compound, space group, case, functional, remark, result, lab value
monoclinic YSc₅N₆, No. 12, "(100)-oriented surface, thickness t = 6.9 Å", DFT (PBE), -, specific surface energy 1.33 J/m^2, -
trigonal SnW₂MoS₈, No. 156, "neutral S-site vacancy (site 6 of 8), 36-atom cell, μi = μi(pure element)", PBE+D3(BJ), -, formation energy E_f 3.55 eV, -
monoclinic NbTi₃O₈, No. 10, "neutral O-site vacancy (site 2 of 4), supercell of 24 atoms", DFT (PBEsol), doubtful, density of states N(E) averaged over approximately EF ± 0.4 eV 0.389 states/eV per atom, -
hexagonal tungsten mononitride, No. 194, -, DFT (PBEsol), -, density of states N(E) averaged over approximately EF ± 0.2 eV 0.387 states/eV per atom; mean magnitude of the group velocity on the Fermi surface 8.245 10⁵ m/s, -
monoclinic MgZn₃S₃Se, No. 8, "(010)-oriented surface, thickness t = 3.9 Å", TPSS, doubtful: it includes the strain energy of another functional's geometry, specific surface energy 0.31 J/m^2, -
trigonal Cu₆Br₅Cl, No. 157, -, DFT-LDA, -, electron effective mass 0.18 m0, -
cubic BAl₃N₄, No. 215, "Hg substitutional on B, 1 out of 4", HSEsol, -, calculated largest eigenvalue gap in the neighborhood of the Fermi level 4.074 eV; calculated gap between the highest occupied and lowest unoccupied levels 0.000 eV, -
tetragonal CdTeMoO₆, No. 113, "sheet, 2L", PBE+D3(BJ), -, calculated lowest direct band-gap energy E_dir 3.197 eV, "bulk CdTeMoO6 (tetragonal, P-421m): band gap = 3.59 eV"
chalcopyrite zinc tin antimonide, -, "(110)-oriented surface, thickness t = 6.6 Å", HSEsol, doubtful: the gap is so narrow that the bands may be crossed or inverted, calculated lowest direct band-gap energy E_dir 0.679 eV, "bulk ZnSnSb2 (chalcopyrite, I-42d): band gap = 0.4 eV"
SnSSe, P3m1, "sheet, 4 layers", PBE+D3(BJ), -, average distance from each atom to its closest neighbor 2.642 Å; separation of the outermost nuclei along the surface normal 20.92 Å; average layer-to-layer distance 5.965 Å, -
Bi₂InSbTe₆, -, "neutral Bi-site vacancy (site 1 of 2) in a sheet, supercell of 20 atoms", DFT-LDA, doubtful, total magnetic moment per cell 0.000 Bohr magnetons; maximum atom-resolved spin moment 0.000 Bohr magnetons, -
greenockite (cadmium(II) sulfide), -, "(101̄0)-oriented surface, thickness t = 10.7 Å", HSE06@PBE, -, calculated lowest direct band-gap energy E_dir 2.371 eV, bulk CdS (P63mc): band gap = 2.5 eV
trigonal WSSe, No. 156, -, DFT (PBE), doubtful: it includes the strain energy of another functional's geometry, E_form -0.68 eV per atom, -
orthorhombic HfTaNb₂C₄, No. 65, "O substitutional on C (next to 2 Hf, 2 Nb and 2 Ta), O doping level: 6.25%", r2SCAN meta-GGA, -, density of states N(E) averaged over approximately EF ± 0.4 eV 0.276 states/eV per atom, -
Co, Fm-3m, "(001) surface, 5.3 Å film", revPBE, -, density of states N(E) averaged over approximately EF ± 0.2 eV 1.486 states/eV per atom; spin polarisation in the vicinity of the Fermi level -78.80 %; maximum atom-resolved spin moment 1.886 Bohr magnetons, -
monoclinic ScBiSb₂Te₆, No. 6, "sheet, number of layers: 1", PBE+D3(BJ), -, hole eff. mass (directional harmonic avg.) 0.921 m0, -